Calculated properties

We ran GFN1-xTB (tight binding) on ordered In₀.₇₅Ga₀.₂₅N (R3m) and found that its c44 is 31.84 GPa, its VRH Poisson's ratio is 0.316, its calculated Vickers hardness (empirical relation) is 5.114 GPa, its aggregate compressional wave velocity VP is 4.557 km/s, its shear sound speed (polycrystalline) is 2.364 km/s and its θD^el is 311.9 K.
We ran PET-MAD-S 1.6 (machine-learned potential) on ordered Sn₀.₁₂₅Ge₀.₁₂₅Si₀.₇₅ (R3m) and found that its c44 is 40.85 GPa, its VRH Poisson's ratio is 0.256, its calculated Vickers hardness (empirical relation) is 6.824 GPa, its aggregate compressional wave velocity VP is 6.381 km/s, its shear sound speed (polycrystalline) is 3.655 km/s and its θD^el is 430.9 K.
We ran PET-OMAD-S (machine-learned potential) on AlTaCSi (R3m) and found that its c44 is 77.41 GPa, its VRH Poisson's ratio is 0.283, its aggregate compressional wave velocity VP is 5.921 km/s, its shear sound speed (polycrystalline) is 3.255 km/s and its θD^el is 459.3 K.
We ran MACE-MPA-0 (machine-learned potential) on AgCuSn (P3m1) and found that its c44 is 14.09 GPa, its VRH Poisson's ratio is 0.415, its aggregate compressional wave velocity VP is 3.075 km/s, its shear sound speed (polycrystalline) is 1.170 km/s and its θD^el is 148.0 K.
We ran PET-OMat-S (machine-learned potential) on FeCo₃GeSi₃ (R3) and found that its c44 is 105.1 GPa, its VRH Poisson's ratio is 0.272, its aggregate compressional wave velocity VP is 6.805 km/s, its shear sound speed (polycrystalline) is 3.810 km/s and its θD^el is 563.0 K.
When Fe₂CoMn (P4/mmm) is calculated with MACE-MPA-0 (machine-learned potential), the c44 is 111.6 GPa, the VRH Poisson's ratio is 0.286, the aggregate compressional wave velocity VP is 4.875 km/s, the shear sound speed (polycrystalline) is 2.667 km/s and the θD^el is 396.0 K.
When WN (tungsten mononitride) (P6₃/mmc) is calculated with PET-OMat-S (machine-learned potential), the c44 is 158.2 GPa, the VRH Poisson's ratio is 0.348, the aggregate compressional wave velocity VP is 5.888 km/s, the shear sound speed (polycrystalline) is 2.841 km/s and the θD^el is 437.4 K.
In the lab, Ru (A3, P63/mmc) shows a Debye temperature of 580 K. In the lab, Ru (P63/mmc) shows a longitudinal speed of sound of 6728 m/s (polycrystal, 293 K). In the lab, Ru (hcp, P63/mmc) shows a Poisson's ratio of 0.25 and a transverse speed of sound of 3740 m/s. When Ru (Fm-3m) is calculated with RPBE, the c44 is 240.1 GPa, the VRH Poisson's ratio is 0.241, the aggregate compressional wave velocity VP is 6.683 km/s, the shear sound speed (polycrystalline) is 3.905 km/s and the θD^el is 535.0 K.
We ran MACE-MPA-0 (machine-learned potential) on MnRuPtNi9 (P4mm) and found that its c44 is 123.5 GPa, its VRH Poisson's ratio is 0.300, its aggregate compressional wave velocity VP is 5.662 km/s, its shear sound speed (polycrystalline) is 3.027 km/s and its θD^el is 441.7 K.
We ran SevenNet-0 (machine-learned potential) on ordered InP₀.₂As₀.₈ (I-4) and found that its c44 is 21.03 GPa, its VRH Poisson's ratio is 0.317, its calculated Vickers hardness (empirical relation) is 2.774 GPa, its aggregate compressional wave velocity VP is 3.628 km/s, its shear sound speed (polycrystalline) is 1.878 km/s and its θD^el is 204.1 K.
When FePd₃PtNi₃ (P-4m2) is calculated with EAM (force field), the c44 is 83.54 GPa.
We ran PBEsol on rock-salt scandium antimonide and found that its c44 is 24.26 GPa, its VRH Poisson's ratio is 0.279, its aggregate compressional wave velocity VP is 4.731 km/s, its shear sound speed (polycrystalline) is 2.619 km/s and its θD^el is 298.8 K.
We ran SevenNet-l3i5 (machine-learned potential) on Mg₃In₂O₅F₂ (I4/mmm) and found that its c44 is 9.41 GPa and its VRH Poisson's ratio is 0.407.
In experiments on InN (P63mc), the Vickers hardness is 11.2 GPa and the Debye temperature is 660 K (calorimetric, fit over narrow temperature range, heat capacity Debye fit). In experiments on InN (P63mc), the C44 is 55 GPa (film, grazing-incidence inelastic x-ray scattering). When InN (indium(III) nitride) is calculated with LDA (remark: doubtful), the c44 is 48.90 GPa, the VRH Poisson's ratio is 0.329, the calculated Vickers hardness (empirical relation) is 8.434 GPa, the aggregate compressional wave velocity VP is 5.590 km/s, the shear sound speed (polycrystalline) is 2.824 km/s and the θD^el is 379.9 K.
When cubic rubidium lead triiodide is calculated with PBEsol, the c44 is 2.90 GPa, the VRH Poisson's ratio is 0.322, the aggregate compressional wave velocity VP is 2.414 km/s, the shear sound speed (polycrystalline) is 1.237 km/s and the θD^el is 112.8 K.
We ran MACE-MPA-0 (machine-learned potential) on In₂GaP₃ (I-4m2) and found that its c44 is 43.42 GPa, its VRH Poisson's ratio is 0.300, its calculated Vickers hardness (empirical relation) is 4.977 GPa, its aggregate compressional wave velocity VP is 5.125 km/s, its shear sound speed (polycrystalline) is 2.740 km/s and its θD^el is 312.8 K.